DFT results

Q: What does PBE+U give for Li<sub>3</sub>Co<sub>3</sub>TeO<sub>8</sub> (C2/m)?
A: The formation enthalpy is -1.72 eV atom⁻¹.

Q: What does DFT-r2SCAN give for NaGe5 (P-421m)?
A: The formation enthalpy is 0.04 eV atom⁻¹.

Q: What does DFT-r2SCAN give for Sc5Y2N7 (R-3m) (remark: doubtful: it includes the strain energy of another functional's geometry)?
A: The formation enthalpy is -2.12 eV atom⁻¹.

Q: What does PET-OMat-S (machine-learned potential) give for AgIn<sub>4</sub> (C2/m)?
A: The formation enthalpy is 0.02 eV atom⁻¹.

Q: What does DFT-r2SCAN give for ordered TaS<sub>0.25</sub>Se<sub>1.75</sub> (P3m1) (remark: doubtful: it includes the strain energy of another functional's geometry)?
A: The formation enthalpy is -0.95 eV atom⁻¹.

Task: estimate the DFT-r2SCAN result for M'-YTaO<sub>4</sub> (remark: doubtful: it includes the strain energy of another functional's geometry).
Answer: formation enthalpy -3.56 eV atom⁻¹
As measured, YTaO4 (P2/c) has a formation enthalpy of -2067 kJ/mol (M' monoclinic, powder, 298 K, oxide melt solution calorimetry with literature oxide enthalpies).

Task: estimate the PET-OMAD-S (machine-learned potential) result for YSc<sub>2</sub>AlN<sub>4</sub> (P2/m).
Answer: formation enthalpy -1.69 eV atom⁻¹

Task: estimate the r2SCAN+rVV10 result for VSnS<sub>4</sub> (P2/m) (remark: doubtful: it includes the strain energy of another functional's geometry).
Answer: formation enthalpy -0.73 eV atom⁻¹